## Ba2Mg3Al (space group #166)
r²SCAN results
atomic volume: 31.6 A^3/atom
expt.: Ba2Mg3Al (P63/mmc): volume 29.41 Å³/atom (293 K, diffraction)

## Ba2FeNbO6 (barium iron niobate) (space group #194)
r²SCAN+U shifted to the HSE06 gap results
n_⊥c (λ = 589 nm): 2.24
real part of the refractive index for E ∥ c at 589 nm: 2.27

## K2Sc2PaSe6 (space group C2/m)
r²SCAN+rVV10 results
shortest Sc–Se bond length: 2.73 angstrom
shortest Pa–Se bond length: 2.85 angstrom
shortest K–Se bond length: 3.24 angstrom

## Co2PdPt6 (space group #12)
r²SCAN results
shortest Co–Pt bond length: 2.70 angstrom
NN Pt–Pt separation: 2.70 angstrom
shortest Pd–Pt bond length: 2.71 angstrom

## PbCl2-type BaBrCl (space group Pnma)
r²SCAN+rVV10 results
electron effective mass m_n* (density of states): 0.62 m_e
300 K effective density of conduction-band states N_C: 1.2e+19 cm^-3
energy of the next conduction band above the lowest one: 0.57 eV
valence-band hole effective mass: 1.9 m_e
m_dh*: 2.0 m_e
effective density of states in the valence band at 300 K: 6.8e+19 cm^-3

## C7H10AgClN2O4 (space group #2)
r²SCAN+rVV10 results
E_hull: 535 meV/atom
cohesive energy of the solid: 4.24 eV per atom
theoretical density: 2.30 g/cc

## LiYbAs (space group #62)
r²SCAN results
single-crystal elastic constant C44: 50.8 GPa
single-crystal elastic constant C55: 35.2 GPa
single-crystal elastic constant C66: 52.4 GPa

## BaPt2GeSi (space group P4/nmm)
r²SCAN results
optical absorption per unit volume of a small spherical particle in water between 400 and 700 nm: 28 μm²/μm³
optical absorption per unit volume of a small spherical particle in water between 700 and 1350 nm: 5.0 μm²/μm³

## C5H4INO (space group #14)
r²SCAN+rVV10 results
calculated smallest valence-to-conduction band separation at the same k-point: 3.05 eV
calculated band gap including spin-orbit coupling: 2.77 eV

## Pd6Au5In (space group Immm)
r²SCAN results
imaginary dielectric function ε_2 (interband only) at 3 eV: 9.6
imaginary dielectric function ε_2 (interband only) at 5 eV: 5.0

## CsCr2SnO8 (space group #12)
HSE results
calculated E_g: 0.00 eV

## PdSe6Br2 (space group #2)
r²SCAN+rVV10 results
average Bader volume per Pd atom: 19.1 Å3
average Bader volume per Se atom: 26.2 Å3
average Bader volume per Br atom: 31.8 Å3